First-principles data

Q: What does GGA-PBEsol give for CdHg3S2Te2 in R3m?
A: The calculated band gap is 0.00 eV.

When PdIn (Pm-3m) is measured, the band gap is 0 eV (B2, a metal, no gap).
Task: estimate the HSE result for PdIn in Pm-3m.
Answer: calculated band gap 0.00 eV

Q: What does HSE give for NiCo3Ti4 in Amm2, orthorhombic?
A: The calculated band gap is 0.00 eV.

Q: What does B1WC give for Au2AgAsS4 in Pmn2_1, orthorhombic?
A: The calculated band gap is 1.75 eV.

Task: estimate the TPSSh result for Rb2SbSeCl5 in I4mm, tetragonal.
Answer: calculated band gap 1.09 eV

Task: estimate the WC result for Cu2HgTiS4 in I-42m.
Answer: calculated band gap 0.45 eV

Task: estimate the evGW0@r²SCAN result for TaTlF8 in Amm2, orthorhombic.
Answer: calculated band gap 4.39 eV

Q: What does rSCAN give for NbSiSe in P4/nmm, tetragonal?
A: The calculated band gap is 0.00 eV.

Measurements on unstrained NbAs (I41md) find a band gap of 0 eV (a metal, no gap).
Q: What does GGA-PBEsol give for NbAs in I41md (-2.25% uniaxial strain along [110])?
A: The calculated band gap is 0.00 eV.

Task: estimate the DFT-LDA result for C10H16N2O2 in P-1, triclinic (at 0.5 GPa).
Answer: calculated band gap 2.98 eV

Q: What does r²SCAN give for In2AsPO6 in R3m, rhombohedral?
A: The calculated band gap is 2.63 eV.

Q: What does PBEsol+DMFT give for Mn4Pt7 in P-1, triclinic (remark: not the ground state)?
A: The calculated band gap is 0.00 eV.

Task: estimate the HSE result for B20 chromium monogermanide (+1.5% uniaxial strain along [111]).
Answer: calculated band gap 0.00 eV

Q: What does HSE give for V5W4Nb in P4/mmm, tetragonal (on the lattice of NbW4Mo5)?
A: The calculated band gap is 0.00 eV.

Q: What does DD-RSH-CAM give for SnZrPb2O6 in Pmm2, orthorhombic (+2% biaxial strain in the (001) plane) (remark: doubtful: the k-points may have missed a band edge, or a crossing of bands)?
A: The calculated band gap is 4.52 eV.

Task: estimate the DFT-LDA result for Sb5Se4 in I4/m, tetragonal.
Answer: calculated band gap 0.00 eV

Task: estimate the DFT-LDA result for Sb3Te4 in R-3m, rhombohedral.
Answer: calculated band gap 0.00 eV

Q: What does PBEsol+DMFT give for RbFeCl3 in Pm-3m (-1.5% uniaxial strain along [001])?
A: The calculated band gap is 3.53 eV.

Q: What does r²SCAN+D3(BJ) give for C8H7BrO2 in P-1, triclinic (+2% biaxial strain in the (001) plane)?
A: The calculated band gap is 2.68 eV.

Q: What does DFT-LDA give for InNaAsH in P6_3mc, hexagonal?
A: The calculated band gap is 0.73 eV.

Task: estimate the GLLB-SC result for ZrNa2SeO6 in R-3, rhombohedral (+2% biaxial strain in the (0001) plane).
Answer: calculated band gap 3.79 eV

Task: estimate the SCAN result for TiGeO4 in Cmmm, orthorhombic (on the lattice of SnGeO4).
Answer: calculated band gap 1.31 eV

Q: What does HLE17 give for WNbS2Se2 in P-3m1, trigonal?
A: The calculated band gap is 0.00 eV.

Q: What does HSE give for Ti5MoRu4 in P4/mmm (+4.5% shear strain between [001] and [110])?
A: The calculated band gap is 0.00 eV.